Mn3CoGe4 [R3] by DFT-r2SCAN => highest magnetic moment on any atom 2.88 Bohr magnetons, magnetic polarization J 0.90 T, Fermi-level spin polarization magnitude 8 %, energy of the lowest non-ferromagnetic order relative to the ferromagnetic state 18 meV per magnetic atom
PbSnI3 [P-3m1, No. 164] by r²SCAN+rVV10 => density ρ 5.38 g/cm3, energy above the convex hull of competing phases 65 meV per atom, cohesive energy per atom 2.69 eV atom⁻¹
MoSi2O7 [P2_1, No. 4] by r²SCAN+rVV10 => magnetic moment 0.00 μ_B/atom
RbSmGaH7 [P21/c] by DFT-r2SCAN => density ρ 3.93 g/cm3, energy above the convex hull of competing phases 116 meV per atom
BeB2CN4 [I-42m, No. 121] by DFT-r2SCAN => incompressibility 364 GPa
ZrOSe [Pnma, No. 62] by r²SCAN+rVV10 => density ρ 6.29 g/cm3, energy above the convex hull of competing phases 102 meV per atom, cohesive energy per atom 6.43 eV atom⁻¹
TiP [F-43m] by DFT-r2SCAN => density ρ 3.08 g/cm3, energy above the convex hull of competing phases 675 meV per atom, cohesive energy per atom 4.67 eV atom⁻¹, DOS at the Fermi level 0.74 per eV per atom; vs experimental value: TiP (P63/mmc): density 4.27 g/cm³ (X-ray)
CuNiCoFeO4 [P2_1/m, No. 11] by r²SCAN+U => density ρ 5.99 g/cm3, energy above the convex hull of competing phases 32 meV per atom
Bi2Pa2NpHfO12 [Cm, No. 8] by DFT-HSE06 => volume 13.2 Å3/atom
B20 manganese monogermanide by DFT-PBEsol => calculated band-gap energy 0.00 eV; vs experimental value: band gap 0 eV (a metal, no gap)
Bi2NiHfO6 [P2_1/m, No. 11] by r²SCAN+U+rVV10 => volume 12.8 Å3/atom
NiPdO3 [Cmmm], (010) surface by DFT-r2SCAN (remark: perhaps lowered by a distortion) => surface formation energy 1.82 J m-2
CoMn2S3 [Immm, No. 71] by r²SCAN+rVV10 => magnetic moment 0.00 μ_B/atom
HfZn3 [R-3m, No. 166] by DFT-r2SCAN => incompressibility 113 GPa
Mg3Be2SiON4 [P3m1, No. 156] by G0W0 from r²SCAN => calculated spin-orbit-corrected G0W0 minimum direct gap 6.62 eV, calculated ΔEg (direct minus fundamental, SOC-corrected G0W0) 0.33 eV
SrYO2 [Pca2_1, No. 29] by DFT-r2SCAN => density ρ 4.11 g/cm3, energy above the convex hull of competing phases 83 meV per atom, cohesive energy per atom 5.99 eV atom⁻¹, DOS at the Fermi level 0.14 per eV per atom